Simulation summary

| formula | space group | system | functional | remark | result | measured |
|---|---|---|---|---|---|---|
| Ag2InBi3 | Amm2 | +1.5% biaxial strain in the (001) plane | r2SCAN meta-GGA | - | volume 27 Å³/atom | - |
| Pd2NiSn4 | C2/m | - | MACE-MPA-0 (machine-learned potential) | - | lowest optical phonon at the zone centre (negative if imaginary) 47.85 cm⁻¹ | - |
| tetragonal YC2 | - | -1% [110] uniaxial strain | HSE06 hybrid DFT | - | density of states within about 0.2 eV of the Fermi level 0.217 states/eV per atom; mean Fermi velocity 10.65 10⁵ m/s; energy relative to the unstrained cell 0.957 meV/atom; uniaxial stress, positive in tension -2.271 GPa | - |
| WZ InP | - | (10-10) plane strained biaxially by -2.4%, remaining dimensions unchanged | RS-DDH | - | computed band gap 1.5 eV | InP (P63mc): band gap = 1.42 eV (nanostructure, 300 K, photoluminescence) |
| Li2HgGeS2Se2 | No. 42 | (001)-plane biaxial strain: +2% | HSE06 hybrid DFT | - | electron effective mass 0.19 m_e | - |
| mercury gallium bromide (HgGaBr4) | No. 2 | (001)-plane biaxial strain: +3% | PET-OMAD-S+D3(BJ) (machine-learned potential) | - | volume 30 Å³/atom | - |
| gadolinium indium sulfide (GdInS2) | No. 166 | - | DFT (PBEsol) | - | elastic constant C44 26.08 GPa; largest spin moment on one atom 6.771 μB; Poisson's ratio (Hill average) 0.265; longitudinal speed of sound in a polycrystal 3.805 km/s; transverse speed of sound in a polycrystal 2.153 km/s; elastic Debye temperature 243.8 K | - |
| kesterite Cu2ZnSnSe4 | I-4 | -3% uniaxial strain along [100] | HSE06 hybrid DFT | - | computed band gap 0.7 eV | unstrained Cu2ZnSnSe4 (I-4): band gap = 1.04 eV |
| Si2H7NS | No. 9 | (001)-plane biaxial strain: -0.75% | HSE06+BSE | doubtful: the cells may differ in a second way, such as a distortion that only some of them made, so their differences needn't come from the stated change | binding energy of the lowest direct exciton 0.546 eV; refractive index at 589 nm with excitons 2.140 | - |
| Ga2SbB2As5 | No. 8 | same cell size and shape as Ga2AlB2As5 | r2SCAN meta-GGA | - | density of states within about 0.2 eV of the Fermi level 0.140 states/eV per atom | - |
| tungsten nickel phosphide (WNiP) | No. 189 | -2.4% [0001] uniaxial strain | DFT (PBEsol) | - | volume 12 Å³/atom | - |
| Cu2ZnSiS3Te | No. 38 | ordered Cm structure with 42% unlike-atom pairs | vdW-DF2 | - | computed band gap 0.8 eV | - |